With r²SCAN+D3(BJ), we obtain for C10H2I2O2S2 (No. 14) (pressure: 3 GPa) (remark: without LO-TO splitting) a top optical phonon of 3221 cm⁻¹.
With PBEsol, we obtain for Pd4NiCuSn2 (Pmmm) (+3% shear strain between [010] and [001]) (remark: without LO-TO splitting) a top optical phonon of 226 cm⁻¹.
With PET-OMAD-S (machine-learned potential), we obtain for ordered HgS0.5Te0.5 (No. 160) (remark: without LO-TO splitting) a top optical phonon of 238 cm⁻¹.
With rigid-ion Morse (force field), we obtain for BaAl2Sn2O8 (No. 147) (remark: without LO-TO splitting) a top optical phonon of 886 cm⁻¹.
Calculations on MnSO4 (Cmcm) (-1.2% biaxial strain in the (001) plane) with r2SCAN (remark: without LO-TO splitting) yield a top optical phonon of 1241 cm⁻¹.
With PET-OMAD-S (machine-learned potential), we obtain for Ag9Al5Cd (No. 146) (remark: without LO-TO splitting) a top optical phonon of 292 cm⁻¹.
Calculations on GaAlPSb (P3m1) (+2.25% shear strain between [0001] and [11-20]) with r2SCAN (remark: without LO-TO splitting) yield a top optical phonon of 423 cm⁻¹.
With r2SCAN, we obtain for As2InSe4Cl (No. 12) (remark: without LO-TO splitting) a top optical phonon of 239 cm⁻¹.
Calculations on ZrSiS (P4/nmm) (-3% biaxial strain in the (110) plane) with WC (remark: without LO-TO splitting) yield a top optical phonon of 438 cm⁻¹. Experiment gives unstrained ZrSiS (tetragonal PbFCl-type, P4/nmm) a highest zone-centre phonon of 347 cm⁻¹ (single crystal, 300 K, Raman spectroscopy).
With vdW-DF, we obtain for NiAl3 (No. 47) (remark: without LO-TO splitting) a top optical phonon of 364 cm⁻¹.
With MACE-MPA-0 (machine-learned potential), we obtain for Lu2CN2O2 (No. 164) (remark: without LO-TO splitting) a top optical phonon of 2072 cm⁻¹.
With PBEsol, we obtain for TaV2Ni6Cd3 (Cmmm) (remark: without LO-TO splitting) a top optical phonon of 276 cm⁻¹.